Simulation summary

Calculations on Ga5As3Sb2 (space group R3m) (biaxial ε∥ = -1%, (0001) plane) with DFT-PBE yield an average volume per atom of 25.8 Å³ per atom.

With DFT-PBEsol, we obtain for InScO3 (space group C2/m) (at 2.5 gigapascals) (remark: without LO-TO splitting) a highest optical phonon frequency at Γ of 664 1/cm.

Calculations on Si2CO6 (space group C2) (+2.4% uniaxial strain along [010], other dimensions held) with GW (G₀W₀@PBE) yield a calculated band-gap energy of 9.23 eV.

With HSE06@PBE, we obtain for KZn2BO3Cl2 (space group R32) (biaxial ε∥ = -0.8%, (0001) plane) a calculated band-gap energy of 5.69 eV. In the lab, unstrained KZn2BO3Cl2 (R32) shows an optical gap of 6.39 eV (UV absorption).

With DFT (r2SCAN), we obtain for Hf8C3N3 (space group C2/m) (biaxial ε∥ = +1%, (001) plane) an average volume per atom of 13.8 Å³ per atom.

With EAM (force field), we obtain for L12 TaCo3 (space group Pm-3m) (biaxial ε∥ = -1.5%, (110) plane) a strain energy per atom of 6.534 meV atom⁻¹ and an average in-plane normal stress (+ tensile, − compressive) of -5.683 GPa.

Calculations on TiSn2S3Se3 (space group P3m1) (-0.75% biaxial strain in the (0001) plane) with PET-OMat-S+D3(BJ) (machine-learned potential) yield an average volume per atom of 22.6 Å³ per atom.

With MACE-MPA-0 (machine-learned potential), we obtain for KLiNb2S6 (space group R32) an E_f of -0.85 eV atom⁻¹.

With LAK, we obtain for PbTaSbO6 (space group F-43m) an E_f of -2.21 eV atom⁻¹.

With DFT-PBEsol, we obtain for wurtzite aluminum antimonide (ε_biax = +1.5% in the (0001) plane, all other strains zero) a strain energy per atom of 5.165 meV atom⁻¹ and an average in-plane normal stress (+ tensile, − compressive) of 1.863 GPa.

Calculations on wurtzite BeSe (space group P63mc) with HSE06@PBE yield a calculated band-gap energy of 4.17 eV. When BeSe (adamantine, F-43m) is measured, the band gap is 4.3 eV (300 K).

With DFT-PBE, we obtain for NaCl-type terbium nitride (uniaxial strain ∥ [111]: -1.6%) (remark: doubtful) a N(E) within ~0.2 eV of EF of 1.047 states/eV per atom and a spin polarization ratio near the Fermi energy of -93.42 %.